At the v2-sregTM level, orthorhombic MgAsF5 (Immm, no. 71) shows a calculated energy gap of 2.20 eV.

According to DFT (LDA), triclinic Se (P-1, no. 2) (at a pressure of 1 GPa) has a calculated lowest direct band-gap energy E_dir of 0.621 eV. When Se (P3221) at ambient pressure is measured, the smallest direct gap is 1.95 eV (at an unstated temperature).

According to PET-OMat-S (machine-learned potential), orthorhombic Cs2PdO2 (Immm, no. 71) has a Hill-averaged shear modulus G_H of 19.59 GPa, a Young's modulus E in the Hill approximation of 51.87 GPa, a VRH Poisson's ratio of 0.324, a v_L (polycrystal) of 3.437 km s⁻¹, an isotropic aggregate V_S of 1.754 km s⁻¹ and a θ_D^el of 211.8 K.

At the PET-OMat-S (machine-learned potential) level, rhombohedral GeBi2Se4 (R-3m, no. 166) (+1.6% biaxial strain parallel to (0001)) shows a V/N of 26.7 Å³ per atom.

According to DFT (LDA), a sheet of Hf3TiSe8 has an ionization potential (IP) of 5.72 eV.

According to MS1, hexagonal AgCeCu2 (P6_3/mmc, no. 194) (remark: doubtful: it includes the strain energy of another functional's geometry) has an E_f of -0.09 eV/atom.

According to MACE-MPA-0 (machine-learned potential), orthorhombic Ti3MoCo2Si3 (Amm2, no. 38) has a lowest optical phonon frequency at Γ (imaginary shown as negative) of 139.7 cm^-1.

According to DFT-PBEsol, orthorhombic YTi2Ge4 (Immm, no. 71) has a density of states within about 0.2 eV of the Fermi energy of 0.585 states/eV per atom.

According to PET-OMat-S (machine-learned potential), Ta5CoSi2 (P-4m2) (on the lattice of V5CoSi2) has a Hill-averaged shear modulus G_H of 191.7 GPa, a Young's modulus E in the Hill approximation of 511.6 GPa, an elastic constant C11 of 925.7 GPa, an elastic constant C12 of 356.7 GPa, an elastic constant C13 of 303.2 GPa and an elastic constant C33 of 870.1 GPa.

At the AM05 level, tetragonal Ca2MgPt4Ge3 (P-4m2, no. 115) ((110) biaxial strain, ε_∥ = -3%, ε_⊥ = 0) shows a density of states within about 0.2 eV of the Fermi energy of 0.520 states/eV per atom.

At the DFT-PBEsol level, orthorhombic V2Al (Cmcm, no. 63) shows an isotropic aggregate V_S of 3.520 km s⁻¹ and a θ_D^el of 492.1 K.

According to r²SCAN+D3(BJ), monoclinic Se3S (C2, no. 5) (ordering with C2 symmetry, 50% of pairs unlike) has an E_f of 0.02 eV/atom.